Ho5 Ni1 Pb3 (P6$_{3}$/mcm); DFT-r2SCAN; G: 37 GPa; modulus of elasticity in tension: 94 GPa
monticellite (calcium magnesium orthosilicate) (Pnma); DFT-r2SCAN; r2SCAN Boltzmann-transport lattice thermal conductivity κ$_{l}$ along the best-conducting direction at 300 K: 7.71 W m-1 K-1
I5 Sb1 Sr4 (C2/m); derived from AMSET without the carriers' screening of phonons (r2SCAN's bands fitted to HSE06's, with spin-orbit coupling), and from the phonons' Boltzmann equation (r2SCAN+rVV10); peak p-type ZT at 600 K with the lattice thermal conductivity scaled from 300 K: 0.225
As1 Mg2 P3 Sn2 (C2); HSE06+D3; calculated band gap: 2.11 eV
zincblende indium arsenide (F-43m); HSEsol (remark: without LO-TO splitting); highest optical phonon frequency at Γ: 220 cm-1; vs expt.: highest zone-centre phonon = 221.8 cm⁻¹ (polycrystal, 295 K, micro-Raman)
In1 Rb1 Te2 (I4/mcm); AMSET without the carriers' screening of phonons (r2SCAN's bands fitted to HSE06's, with spin-orbit coupling); n-type carrier mobility at 600 K computed with AMSET: 33 cm²/Vs; peak n-type thermoelectric power factor S²σ at 600 K from AMSET: 8.0 μW/(cm K²); S (AMSET, n$_{e}$ = 10¹⁹ cm⁻³, T = 600 K): -288 uV/K; peak n-type ZT at 600 K with an assumed lattice thermal conductivity: 0.33; second-best-axis μ$_{n}$ at 600 K computed with AMSET: 30 cm²/Vs; polar optical phonon scattering rate of electrons in the pure crystal at 600 K: 152.7 per ps
CaNbO4 (P21/c); DFT-HSE06; calculated band gap: 3.84 eV
silicon monotelluride (R-3m), temperature: 300; r2SCAN+rVV10; fractional four-phonon contribution to the inverse lifetime of heat-carrying phonons at 300 K from Boltzmann transport theory at the r2SCAN level: 8.0 %; κ-weighted median phonon MFP (r2SCAN, BTE, 300 K): 43.8 nm
C1 Ga1 Ti1 V1 (P6$_{3}$mc); DFT-r2SCAN; formation energy per atom: -0.72 eV atom⁻¹
Fe3 Ni4 Zr2 (C2/m); r2SCAN+rVV10; mean atomic volume: 13.1 Å^3/atom
Ba3 Nb6 O26 Si4 (P-62m); DFT-HSE06; calculated band gap: 3.87 eV
M-type gadolinium tantalate (C2/c); DFT-r2SCAN (remark: without scattering by spins); aa component of the lattice thermal conductivity tensor at 300 K (BTE with r2SCAN force constants): 6.22 W m-1 K-1; lattice contribution to the thermal conductivity along b at 300 K (Boltzmann transport, r2SCAN meta-GGA): 4.34 W m-1 K-1; κ$_{L}$,c(300 K) from DFT (r2SCAN) + phonon BTE: 6.26 W m-1 K-1; isotopically pure average lattice thermal conductivity at 300 K (r2SCAN, BTE): 5.49 W m-1 K-1; lattice thermal conductivity along the most conductive direction at 300 K (r2SCAN): 6.34 W m-1 K-1